{"formula": "B2 TiRu", "xc": "SevenNet-l3i5 (machine-learned potential)", "average volume per atom [A^3/atom]": 14.7, "measured": "volume 14.47 Å³/atom (diffraction)"}
{"formula": "Sn5ZnO6", "sg": "Pmm2", "xc": "PBE+D3(BJ)", "average volume per atom [A^3/atom]": 17.4}